Calculations on Nb3 O6 Sc1 (No. 182) with r²SCAN yield an ε_s of 15.0.
With r2SCAN+U, with PBEsol+U's ε∞, we obtain for Nb2 O4 V1 (No. 58) an ε_s of 13.5.
With r2SCAN+rVV10, we obtain for Mg1 S3 Te1 (No. 161) an ε_s of 27.1.
With r²SCAN, we obtain for LiErSe2 (R-3m) an ε_s of 18.6.
With r2SCANh, we obtain for ZnMoN2 (P63/mmc) an ε_s of 33.8.
Calculations on rock-salt SrTe (Fm-3m) with r2SCANh yield an ε_s of 10.2.
With r2SCAN+U, with HSE06's ε∞, we obtain for Na3Li3Fe3(PO4)4 (I213) an ε_s of 10.4.
Calculations on Bi2O3 (Pnma) with r2SCANh yield an ε_s of 90.1. In experiments on Bi2O3 (P21/c), the static permittivity is 18.2 (298 K, at 2 MHz).
With r2SCAN, with HSE06's ε∞, we obtain for O8 Ru3 Sr2 (No. 12) an ε_s of 12.4.
Calculations on gallium vanadate (No. 2) with r²SCAN yield an ε_s of 26.0.
Calculations on IrTaO4 (P21212) with r2SCANh yield an ε_s of 90.9.
Calculations on pseudobrookite-type magnesium dititanate with r²SCAN yield an ε_s of 23.4. When it is measured, the static permittivity is 17.4 (powder, microwave dielectric measurement).